Simulation summary

Formula	Symmetry	Functional	Remark	Volume [Å³ per atom]	observed
MnCr2O4	I41md	rigid-ion Morse (force field)	doubtful	11	MnCr2O4 (Fd-3m): volume 10.72 Å³/atom (diffraction)
chalcopyrite copper indium disulfide	I-42d, No. 122	PET-OMAD-S (machine-learned potential)	-	21	volume 21.20 Å³/atom (diffraction)